DFT results

At the GGA-PBE level, B2 LaTl shows a net magnetic moment of 0.00 μB per atom. At the r2SCAN+rVV10 level, Au3In (Pmmn) shows a volume of 18.1 Å³ per atom. When it is measured, the volume is 17.98 Å³/atom (diffraction). According to r2SCAN+rVV10, Sc2GaAlO6 (P-6m2) has a volume of 10.6 Å³ per atom. According to DD-RSH-CAM, with the vacuum from r2SCAN+rVV10, the (001) surface of GaOCl (P4/nmm) has an ionisation energy by DD-RSH-CAM of 10.03 eV and an electron affinity by DD-RSH-CAM of 4.02 eV. At the r²SCAN level, Cr3AlB4 (Pmmm, No. 47) shows a theoretical band gap of 0.00 eV. According to r²SCAN, phosphorus(III) oxide (I-43m, No. 217) has a theoretical least direct gap of 4.12 eV. According to r²SCAN, B2 PdBe (Pm-3m, No. 221) has a formation energy of -0.58 eV per atom. According to r2SCAN+rVV10, BaNiSn3 (I4mm, No. 107) has a density of 7.27 g/cm³, an energy above competing phases of -2 meV/atom, a cohesive energy of 4.04 eV/atom and a states at Fermi level of 0.37 per eV per atom. At the band-to-band tunnelling in the simulated diode, from HSE06-matched PBE bands level, Ga4As3P with a thickness of 0.64 µm and a doping concentration of 1 × 10¹⁵ cm⁻³ shows a log10 of the tunnelling current at breakdown of -18.3 A/cm². According to r²SCAN, NbPdSi (Pnma, No. 62) has a density of 8.36 g/cm³, an energy above competing phases of -19 meV/atom, a cohesive energy of 5.78 eV/atom and a states at Fermi level of 0.55 per eV per atom. According to r²SCAN, Rb3Li5GeO6 (Cccm, No. 66) has a net magnetic moment of 0.00 μB per atom. At the r2SCAN+rVV10 level, Rb2LiTlCl6 (Fm-3m, No. 225) shows a net magnetic moment of 0.00 μB per atom. According to r²SCAN, the point defect H_i in erbium trialuminide (Pm-3m, No. 221) (remark: 4f moments left out) has a binding energy of one added H atom of -0.54 eV, a volume that one added H atom takes up of 3.9 Å³ and a change of the cell's net moment with one H atom added of 0.00 μB. According to r2SCAN+rVV10, LaRh (110) (Pm-3m, No. 221) has a work function of 2.93 eV. According to r2SCAN+rVV10, baddeleyite-type tantalum oxide nitride (100) has a surface energy of 1.81 J/m². According to r2SCAN+rVV10, B1 rubidium hydride has a density of 2.73 g/cm³, an energy above competing phases of -82 meV/atom and a cohesive energy of 1.86 eV/atom. When it is measured, the density is 2.6 g/cm³ (rock salt, direct determination) and the cohesive energy is 1.82 eV per atom.